Crystal  Space group  Case  Functional  Remark  Result  experiment
stannite SnZnAg2Te4  -  -  r2SCAN+D3(BJ)-ATM  -  ΔHf -0.23 eV per atom  -
AISe  R-3m, No. 166  (11-20) biaxial strain, ε = -0.75%  GGA-PBEsol  -  cell volume per atom 21.5 A^3/atom  unstrained AgInSe2 (I-42d): volume 27.00 Å³/atom (diffraction)
IrCo5Sc2B4  Cmmm, No. 65  -  PET-OMat-S (machine-learned potential)  -  ΔHf -0.55 eV per atom  -
MgCu5  R32, No. 155  -  HSE  -  ΔHf -0.03 eV per atom  -
MgCa7SeSTe6  Pm, No. 6  -  r²SCAN  -  hole effective mass mh* harmonically averaged over directions 0.420 mₑ; ω_max(Γ) of the simulation cell 289.6 cm^-1  -
CdAg2SiS4  I-42m, No. 121  -  HISS  -  elastic modulus C33 81.50 GPa; elastic modulus C44 24.59 GPa; Voigt-Reuss-Hill Poisson ratio ν_VRH 0.356; longitudinal sound velocity vl (polycrystalline) 4.482 km/s; polycrystalline transverse sound velocity 2.120 km/s; Debye temperature from elastic constants 252.4 K  -
Ga2Fe2S5  P-3m1, No. 164  -  r²SCAN  not the ground state; doubtful: the run may have ended in a false, metastable or unconverged electronic or spin state  DOS near EF (about ±0.2 eV) 0.572 states/eV per atom; spin polarization near EF -100 %  -
Al3Ga2PdMg3  P-62m, No. 189  -  vdW-DF3-opt1  -  ΔHf -0.34 eV per atom  -
AgY2Cd  P4/mmm, No. 123  (001) biaxial strain, ε = +2.4%  HSE  -  lowest q = 0 optical phonon frequency ν_opt (minus sign if imaginary) 68.07 cm^-1  -
CoRhTa  P63/mmc, No. 194  (0001) biaxial strain, ε = -1.5%  MACE-MPA-0 (machine-learned potential)  -  cell volume per atom 13.7 A^3/atom  -
Hg2Cs2Br2I3Cl  Pm, No. 6  -  PBEsol+D3  doubtful: it includes the strain energy of another functional's geometry  ΔE_mix vs. P21/m CsHgBrI2 and P21/m CsHgBrCl2 -1.092 meV/atom  -
MoSi2C3  P3m1, No. 156  -  HSE  -  elastic modulus C33 500.1 GPa; elastic modulus C44 111.0 GPa; Voigt-Reuss-Hill Poisson ratio ν_VRH 0.248; longitudinal sound velocity vl (polycrystalline) 9.493 km/s; polycrystalline transverse sound velocity 5.498 km/s; Debye temperature from elastic constants 815.4 K  -
In3VSe4  I-43m  -  r²SCAN  -  cell volume per atom 28.3 A^3/atom  -
RbSrMg4  F-43m  -  GGA-PBEsol  -  G_VRH 11.70 GPa; E_VRH 29.67 GPa; elastic modulus C11 35.34 GPa; elastic modulus C12 14.23 GPa; elastic modulus C44 12.54 GPa; Voigt-Reuss-Hill Poisson ratio ν_VRH 0.268  -
Sn2Ni5Pt  I4/mmm, No. 139  -  LDA  -  cell volume per atom 12.8 A^3/atom  -
InTlSr2Br2Cl4  P1, No. 1  -  r²SCAN  -  ΔHf -2.03 eV per atom  -